{"formula": "hcp thallium metal", "xc": "r2SCAN+D3(BJ)", "bulk modulus B [GPa]": 35, "measured": "bulk modulus = 35.9 GPa (300 K)"}
{"formula": "MgZnO2", "sg": "P3m1", "xc": "PBE+D3(BJ)", "remark": "doubtful: it includes the strain energy of another functional's geometry", "E_f [eV/atom]": -2.01}
{"formula": "LiCo2", "sg": "P63/mmc", "case": "no spin", "xc": "PBEsol", "volume [A^3/atom]": 11.2}
{"formula": "B-Nb2O5", "sg": "C2/c", "case": "+0.8% uniaxial strain along [010]", "xc": "PET-OMat-S+D3(BJ) (machine-learned potential)", "volume [A^3/atom]": 12.4, "measured": "unstrained Nb2O5 (C2/c): volume = 11.91 Å³/atom (diffraction)"}
{"formula": "zinc indium selenide", "sg": "I4̄, tetragonal", "case": "+2% equibiaxial strain in (001)", "xc": "GLLB-SC", "calculated band-gap energy [eV]": 2.01, "measured": "unstrained ZnIn2Se4 (defect chalcopyrite, I-4): band gap = 1.82 eV (298 K)"}
{"formula": "Sr₂OsGeO₆", "sg": "Fm3̄m, cubic", "xc": "PBE", "net magnetic moment μ [μB per atom]": 0.20}
{"formula": "α-copper indium diselenide", "case": "under biaxial strain of +2% in the (001) plane, other dimensions fixed", "xc": "PBE", "calculated band-gap energy [eV]": 0.00, "measured": "unstrained CuInSe2 (chalcopyrite, I-42d): band gap = 1.04 eV (single crystal, 300 K, spectroscopic ellipsometry)"}
{"formula": "Hf₂Ta₃WC₆", "sg": "C2, monoclinic", "case": "ε = +2% along [100], all other strain components zero", "xc": "PBE", "electronic density of states near the Fermi level (within about 0.4 eV) [states/eV per atom]": 0.310, "strain energy per atom [meV/atom]": 7.251, "applied uniaxial stress (σ > 0 for tension) [GPa]": 10.68}
{"formula": "Cs₅Sr₂As₃", "sg": "I4/mmm, tetragonal", "case": "+0.75% equibiaxial strain in (100)", "xc": "PBE", "volume [A^3/atom]": 43.8}
{"formula": "Ge4S2SeTe", "sg": "Pm", "case": "+3% biaxial strain in the (001) plane", "xc": "rev-vdW-DF2", "volume [A^3/atom]": 24.6}
{"formula": "In₃NAsSb", "sg": "P3m1, trigonal", "xc": "r²SCAN", "volume [A^3/atom]": 25.8}
{"formula": "Cd₂BiAsSe₆", "sg": "P31m, trigonal", "xc": "PET-OMat-S (machine-learned potential)", "remark": "without LO-TO splitting", "ω_max(Γ) [cm⁻¹]": 252}
{"formula": "B₄PN₃", "sg": "P4̄3m, cubic", "xc": "r²SCAN", "m_h* (harmonic average over directions) [mₑ]": 0.413}
{"formula": "In₂Ga₃P₄As", "sg": "Imm2, orthorhombic", "case": "+0.8% equibiaxial strain in (010)", "xc": "revPBE", "m_h* (harmonic average over directions) [mₑ]": 0.149}
{"formula": "4H-tin(IV) selenide", "sg": "P6₃mc, hexagonal", "xc": "PBE+D3(BJ)", "volume [A^3/atom]": 25.5, "measured": "SnSe2 (P-3m1): volume = 25.64 Å³/atom (diffraction)"}
{"formula": "SrPbTi₂O₆", "sg": "P4/mmm, tetragonal", "case": "under biaxial strain of +2.4% in the (001) plane, other dimensions fixed", "xc": "r²SCAN", "remark": "doubtful", "electron effective mass m* [mₑ]": 0.71}
{"formula": "NbTa₂", "sg": "P3̄m1, trigonal", "case": "fixed NbW₂ cell", "xc": "PBE", "remark": "doubtful", "Fermi-surface average of v_F [10⁵ m/s]": 4.118}
{"formula": "HfWO5", "sg": "Pm", "case": "+1.2% uniaxial strain along [001]", "xc": "r²SCAN", "cell parameter a [angstrom]": 3.870, "cell length b [angstrom]": 3.782, "unit cell dimension c [angstrom]": 6.608, "density [g cm⁻³]": 7.682, "mean nearest-neighbour distance [angstrom]": 1.889, "shortest center-to-vertex distance in the Hf coordination polyhedron [angstrom]": 1.964}
{"formula": "YRu₂RhSi₂", "sg": "Cmmm, orthorhombic", "case": "shear strain of +2.25% between the [100] and [001] directions", "xc": "PBEsol", "electronic density of states near the Fermi level (within about 0.2 eV) [states/eV per atom]": 0.660, "strain energy per atom [meV/atom]": 2.916, "tangential stress [GPa]": 2.643}
{"formula": "PbGe₄Se₂Te₃", "sg": "I4mm, tetragonal", "xc": "LDA", "E_f [eV/atom]": -0.12}
{"formula": "Mg₄GaSb", "sg": "R3̄m, rhombohedral", "xc": "PET-MAD-S 1.6 (machine-learned potential)", "G_Hill [GPa]": 32.08, "isotropic Young's modulus in the Voigt–Reuss–Hill (VRH) scheme [GPa]": 78.13, "elastic tensor component C11 [GPa]": 89.47, "elastic tensor component C12 [GPa]": 24.36, "elastic tensor component C13 [GPa]": 24.03, "elastic tensor component C33 [GPa]": 91.66}
{"formula": "MgCdO₂", "sg": "P3m1, trigonal", "xc": "MACE-MPA-0 (machine-learned potential)", "bulk modulus B [GPa]": 92}
{"formula": "NaAgIn₂S₄", "sg": "C2/m, monoclinic", "case": "under 3 GPa", "xc": "PBEsol", "calculated smallest direct gap [eV]": 1.084}
{"formula": "Y₃ScSi₆N₈O₆", "sg": "Cm, monoclinic", "case": "uniaxial strain ∥ [100]: -0.5%", "xc": "PBE", "calculated smallest direct gap [eV]": 2.953}
{"formula": "YScSi2O7", "sg": "C2/m", "case": "C2 order with 67% unlike pairs", "xc": "PBEsol", "E_f [eV/atom]": -3.28}
{"formula": "ScBiFe₂O₆", "sg": "R3, rhombohedral", "xc": "r²SCAN", "remark": "doubtful", "electron effective mass m* [mₑ]": 7.78}
{"formula": "TaNb₂CN₂", "sg": "Immm, orthorhombic", "case": "uniaxial strain ∥ [010]: +0.5%", "xc": "PET-OMAD-S (machine-learned potential)", "strain energy per atom [meV/atom]": 0.458, "applied uniaxial stress (σ > 0 for tension) [GPa]": 2.827}
{"formula": "Sn3Si", "sg": "P3m1", "case": "-1% biaxial strain in the (0001) plane", "xc": "PBE+D3", "volume [A^3/atom]": 31.4}
{"formula": "Zn₄TeSe₃", "sg": "P4̄3m, cubic", "case": "under 8 GPa", "xc": "r2SCAN+D3(BJ)", "volume [A^3/atom]": 21.3}
{"formula": "zirconium monoarsenide", "sg": "Fm3̄m, cubic", "xc": "r2SCAN+rVV10", "electronic density of states near the Fermi level (within about 0.2 eV) [states/eV per atom]": 0.476, "Fermi-surface average of v_F [10⁵ m/s]": 7.737, "G_Hill [GPa]": 67.65, "isotropic Young's modulus in the Voigt–Reuss–Hill (VRH) scheme [GPa]": 172.8, "elastic tensor component C11 [GPa]": 314.8, "elastic tensor component C12 [GPa]": 36.11}
{"formula": "Sr₂HfTiO₆", "sg": "Fm3̄m, cubic", "xc": "PET-OMAD-S (machine-learned potential)", "volume [A^3/atom]": 12.7}
{"formula": "ZrNbCrN₃", "sg": "Imm2, orthorhombic", "xc": "optB88-vdW", "net magnetic moment μ [μB per atom]": 0.35}